## W4V2CN5 (P3m1), using the Nb4V2CN5 cell parameters
SCAN results
density of states within about 0.4 eV of the Fermi level: 0.563 states/eV per atom

## Mg5PdIn (P4/mmm)
HISS results
remark: without LO-TO splitting
highest zone-center phonon: 263 cm⁻¹

## Zn2SeCl2 (P-3m1), using the Zn2SCl2 cell parameters
LDA results
lowest optical phonon at the zone centre (negative if imaginary): 86.55 cm⁻¹

## CdSiN2 (I-42d), biaxial ε_∥ = +1.2%, (001) plane
r2SCAN results
volume: 11.8 Å³ per atom

## HfPtSSe3 (P3m1), +3% biaxial strain in the (0001) plane
rVV10 results
volume: 24.3 Å³ per atom

## Ti3Ru (Immm), biaxial ε_∥ = -1%, (001) plane
r2SCAN results
longest distance from Ti to its first shell of neighbours: 3.320 Å
strain normal to the (001) plane: 0.745 %

## In2Al5As4P3 (R3m), biaxial ε_∥ = +1%, (0001) plane
HSE06 results
calculated smallest direct gap: 1.918 eV

## 1T-Li2NiO2
r2SCAN results
magnetic moment: 0.40 μB per atom

## WN2 (P-6m2), +2.4% biaxial strain in the (10-10) plane
PET-OMAD-S (machine-learned potential) results
volume: 9.7 Å³ per atom
measured: unstrained WN2 (R-3m): volume = 13.18 Å³/atom (diffraction)

## W2IrRu (I4/mmm)
HSE12s results
elastic Debye temperature: 425.4 K

## SrCaMgAsP (Cmc2_1)
PBEsol results
bulk modulus: 47 GPa

## Ni5SiAs (P4/mmm), using the Ni5GaAs cell parameters
BEEF-vdW results
calculated band gap: 0.00 eV

## BaSrMgMoO6 (F-43m)
r2SCAN+D3(BJ) results
mean electronic relative permittivity: 4.485
long-wavelength refractive index (mean over directions): 2.118
birefringence (extraordinary less ordinary index): 0.000

## In4BiSb2Se (I-42m), biaxial ε_∥ = +1%, (100) plane
PBEsol results
lowest optical phonon at the zone centre (negative if imaginary): 29.97 cm⁻¹

## Al2InGaNSb3 (Amm2)
r2SCAN results
formation energy: -0.09 eV per atom

## Y3PdZn2 (P4/mmm)
PET-OMat-S (machine-learned potential) results
volume: 22.4 Å³ per atom

## K2GeCl6 (I4/m)
N12 results
mean electronic relative permittivity: 2.843
long-wavelength refractive index (mean over directions): 1.686

## ordered Ga0.4Al0.6N (Imm2), at 15 GPa
r2SCAN results
calculated band gap: 3.84 eV
measured: Ga0.4Al0.6N (alloy, wurtzite, P63mc): band gap = 4.72 eV (film, 295 K, optical transmission)

## CaAuLi (Imm2)
r2SCAN+SOC results
calculated band gap: 0.00 eV
measured: CaAuLi (Pnma): band gap = 0 eV (metallic, no gap)

## NbPd2 (Immm)
LDA results
density of states within about 0.2 eV of the Fermi level: 0.627 states/eV per atom
mean Fermi velocity: 5.400 10⁵ m/s

## RbAlIn2Cl6 (R3)
DD-r2SCANH results
calculated band gap: 5.56 eV

## CsRbLi4F6 (Cmmm)
r2SCAN results
remark: doubtful
hole mass (harmonic mean over directions): 1.404 m_e

## MgAl2O4 spinel (Fd-3m), -1% uniaxial strain along [110]
HISS results
calculated smallest direct gap: 8.392 eV

## Ti3Mo3Ge2Si (P-62m)
LDA results
density of states within about 0.2 eV of the Fermi level: 0.816 states/eV per atom

## W5MoN6 (P3m1)
PBEsol results
elastic constant C33: 688.2 GPa
elastic constant C44: 52.84 GPa
Poisson's ratio (Hill average): 0.392
longitudinal speed of sound in a polycrystal: 5.589 km/s
transverse speed of sound in a polycrystal: 2.360 km/s
elastic Debye temperature: 351.6 K

## Rb4HICl2 (Cmmm)
r2SCAN results
static dielectric constant: 5.7

## B1 BaO
r2SCANh results
calculated band gap: 3.10 eV
measured: band gap = 4.0 eV (rocksalt)

## Sn6SeTe5 (C2/m)
HSE06 results
calculated band gap: 0.24 eV

## MnAl (Pm-3m), +1.6% biaxial strain in the (110) plane
r2SCAN results
density: 4.737 g/cm³
mean distance to the nearest neighbour: 2.633 Å
shortest distance from Al to its first shell of neighbours: 2.633 Å
longest distance from Al to its first shell of neighbours: 2.672 Å
strain normal to the (110) plane: -0.651 %
measured: unstrained MnAl (τ (L1_0), P4/mmm): density = 5.2 g/cm³

## Be2HgSSe2 (Cmc2_1)
PBE0 results
bulk modulus: 74 GPa

## LaInSe3 (P2_1/m), using the YInSe3 cell parameters
HSE06 results
calculated band gap: 2.36 eV

## Ag3ZnIn2 (P4/mmm)
optB88-vdW results
calculated band gap: 0.00 eV